Simulation summary

## KLaTi2O6 in Imm2, no. 44, Ba on the La site (Ba_La), 1 in 4
hybrid DFT (HSE06) results
remark: doubtful: the cells may be in different spin or electronic states, so their differences needn't come from the stated change
calculated widest gap near the Fermi level: 3.251 eV

## monazite-type strontium selenate, Ba on the Sr site (Ba_Sr), 1 in 4
hybrid DFT (HSE06) results
calculated widest gap near the Fermi level: 6.057 eV
calculated gap between filled and empty levels: 6.057 eV

## Al2MnWO8 in Cmmm, no. 65, neutral Al-on-W antisite (Al_W), 48-atom cell
HSE12 results
calculated widest gap near the Fermi level: 0.765 eV
calculated gap between filled and empty levels: 0.384 eV
net spin moment of the cell: 9 μB
largest spin moment on one atom: 3.002 μB

## Al7As5Sb2 in R3m, no. 160, Ge on the Al site (Ge_Al) (site 7 of 7), 1 in 21
hybrid DFT (HSE06) results
remark: doubtful
calculated widest gap near the Fermi level: 0.218 eV
net spin moment of the cell: 0.500 μB
largest spin moment on one atom: 0.062 μB

## Sr3GeN3 in R-3, neutral F interstitial, 28-atom cell
DFT-LDA results
calculated widest gap near the Fermi level: 0.484 eV
calculated gap between filled and empty levels: 0.000 eV

## monoclinic InVO4 in C2/m, Sb substituting for In (site 1 of 2), 1 in 4
hybrid DFT (HSE06) results
calculated widest gap near the Fermi level: 3.332 eV
calculated gap between filled and empty levels: 3.332 eV

## ordered InP0.25As0.5Sb0.25 in P-4m2, no. 115
hybrid DFT (HSE06) results
calculated widest gap near the Fermi level: 0.352 eV
calculated gap between filled and empty levels: 0.352 eV

## YLu2TaO7 in Cmcm, no. 63, Cd on the Lu site (Cd_Lu), 1 in 8
CAM-B3LYP results
remark: doubtful
calculated widest gap near the Fermi level: 4.882 eV

## Bi4Ta2O11 in P-1, no. 2, Hf on the Ta site (Hf_Ta) (site 1 of 2), 1 in 4
M05 results
calculated widest gap near the Fermi level: 2.815 eV
calculated gap between filled and empty levels: 1.577 eV
net spin moment of the cell: 1 μB
largest spin moment on one atom: 0.207 μB

## enargite-type copper selenophosphate, Sn on the Se site (Sn_Se) (site 2 of 3), 1 in 16
CAM-B3LYP results
calculated widest gap near the Fermi level: 2.363 eV
calculated gap between filled and empty levels: 2.363 eV
measured: undoped Cu3PSe4 (Pmn21): band gap 1.35 eV (optical band gap)

## La5AgS8 in I-4, no. 82
hybrid DFT (HSE06) results
calculated widest gap near the Fermi level: 2.466 eV
calculated gap between filled and empty levels: 2.466 eV

## TiGeTe4, neutral Ti vacancy (V_Ti) in a sheet, 36-atom cell
hybrid DFT (HSE06) results
remark: doubtful: the run may have ended in a false, metastable or unconverged electronic or spin state
calculated widest gap near the Fermi level: 0.387 eV
calculated gap between filled and empty levels: 0.000 eV

## Rb2LiAlH6 in Fm-3m, K substituting for Rb, 1 in 8
BLYP+D3 results
calculated widest gap near the Fermi level: 2.646 eV
calculated gap between filled and empty levels: 2.646 eV

## silver aluminium sulfide in R-3m, no. 166, Cu on the Ag site (Cu_Ag), 7.69% Cu
hybrid DFT (HSE06) results
calculated widest gap near the Fermi level: 2.677 eV
calculated gap between filled and empty levels: 2.677 eV
measured: undoped AgAlS2 (chalcopyrite, I-42d): band gap 3.13 eV

## manganese dioxide in Fd-3m, no. 227, Cr on the Mn site (Cr_Mn), 1 in 8
hybrid DFT (HSE06) results
remark: not the ground state
calculated widest gap near the Fermi level: 2.140 eV
calculated gap between filled and empty levels: 2.140 eV
net spin moment of the cell: 23 μB
largest spin moment on one atom: 3.043 μB
measured: undoped MnO2 (β, P42/mnm): band gap 0.26 eV

## ordered Ga0.75Al0.25P0.5Sb0.5 in Cmm2, no. 35
mBEEF results
calculated widest gap near the Fermi level: 0.656 eV
calculated gap between filled and empty levels: 0.656 eV

## Mg3Ga2Si3N8 in P-4, no. 81, neutral Ga vacancy (V_Ga) (site 1 of 2), 32-atom cell
optPBE-vdW results
calculated widest gap near the Fermi level: 1.889 eV
calculated gap between filled and empty levels: 0.292 eV

## ordered Cd0.2Zn0.8S in Cm, no. 8
DFT-LDA results
calculated widest gap near the Fermi level: 1.520 eV
calculated gap between filled and empty levels: 1.520 eV
measured: Cd0.2Zn0.8S (alloy, F-43m): band gap 3.25 eV (film, 190 nm, optical absorption)

## CdAlAsSe in R3m, Hg substituting for Al, 1 in 7
vdW-DF-cx results
calculated widest gap near the Fermi level: 0.930 eV
calculated gap between filled and empty levels: 0.000 eV

## Pb5CdS6 in P-3m1, no. 164
OFR2 results
calculated widest gap near the Fermi level: 0.646 eV
calculated gap between filled and empty levels: 0.646 eV

## ordered Mg0.5Hg0.5Se in Pna2_1, no. 33, Ga on the Mg site (Ga_Mg), 1 in 8
vdW-DF2 results
calculated widest gap near the Fermi level: 0.503 eV
calculated gap between filled and empty levels: 0.000 eV

## Ga3N2P in R3, no. 146
hybrid DFT (HSE06) results
calculated widest gap near the Fermi level: 1.068 eV
calculated gap between filled and empty levels: 1.068 eV

## ScAlN2 in R3m
GW (G0W0 from HSE06) results
calculated widest gap near the Fermi level: 4.068 eV
calculated gap between filled and empty levels: 4.068 eV

## Tl3TiOF5 in P1, no. 1, Sb on the Ti site (Sb_Ti), 1 in 4
DFT (r2SCAN) results
calculated widest gap near the Fermi level: 1.771 eV
calculated gap between filled and empty levels: 0.432 eV